Computed values

VInB2O6 (R-3) | SevenNet-0 (machine-learned potential) | volume per atom: 10.1 Å^3/atom
MgCd4O5 (Cm) | SevenNet-l3i5 (machine-learned potential) | volume per atom: 16.0 Å^3/atom
MgPdPt2N3F3 (Pm) | PBE | volume per atom: 13.8 Å^3/atom
HfZrO4 (Pc) | PET-OMat-S (machine-learned potential) | volume per atom: 11.4 Å^3/atom
delafossite PdCoO2 (R-3m) | PET-OMAD-S (machine-learned potential) | volume per atom: 10.1 Å^3/atom
Sr (Im-3m) | revPBE | volume per atom: 52.9 Å^3/atom; vs expt.: Sr (Fm-3m): volume = 56.32 Å³/atom (diffraction)
Al4ScYN6 (No. 8) | PET-MAD-S 1.6 (machine-learned potential) | volume per atom: 10.0 Å^3/atom
MgSiO3 (No. 155) | rigid-ion Morse (force field) | volume per atom: 9.1 Å^3/atom; vs expt.: MgSiO3 (Pbca): volume = 10.42 Å³/atom (diffraction)
Hf3N2O3 (Cmcm) | r²SCAN+rVV10 | volume per atom: 13.9 Å^3/atom
ZnO (No. 216) | PBEsol+D3 | volume per atom: 11.7 Å^3/atom; vs expt.: ZnO (P63mc): volume = 11.80 Å³/atom (diffraction)
KRbBr2 (No. 123) | LDA | volume per atom: 29.9 Å^3/atom
Si3GeC2O2S2 (No. 1) | MACE-MPA-0 (machine-learned potential) | volume per atom: 16.6 Å^3/atom
KAgBr2 (P-3m1) | SevenNet-l3i5 (machine-learned potential) | volume per atom: 30.7 Å^3/atom
ilmenite SnZnO3 | PBE | volume per atom: 11.9 Å^3/atom
Bi2Sb4Se6Te3 (No. 12) | PET-OMat-S+D3(BJ) (machine-learned potential) | volume per atom: 28.8 Å^3/atom
TiZrHfN3 (No. 44) | PBEsol | volume per atom: 10.9 Å^3/atom
Li4H8O4I3Cl (No. 6) | PBEsol | volume per atom: 13.8 Å^3/atom
rock-salt RbCl (Fm-3m) | CHGNet 0.3.0 (machine-learned potential) | volume per atom: 37.4 Å^3/atom; vs expt.: volume = 35.63 Å³/atom (diffraction)
PtNiCu2Al4 (Pmm2) | PBE | volume per atom: 13.4 Å^3/atom
β-Y2Si2O7 (No. 12) | PET-OMat-S (machine-learned potential) | volume per atom: 13.3 Å^3/atom; vs expt.: volume = 12.91 Å³/atom (100 K, diffraction)
GaInTe2 (No. 166) | PBE | volume per atom: 28.5 Å^3/atom
TiB (Pnma) | SevenNet-l3i5 (machine-learned potential) | volume per atom: 10.7 Å^3/atom; vs expt.: volume = 10.67 Å³/atom (diffraction)
Ac3La (No. 221) | PBEsol | volume per atom: 40.1 Å^3/atom
Pb2CdCl6 (No. 162) | PBEsol | volume per atom: 28.3 Å^3/atom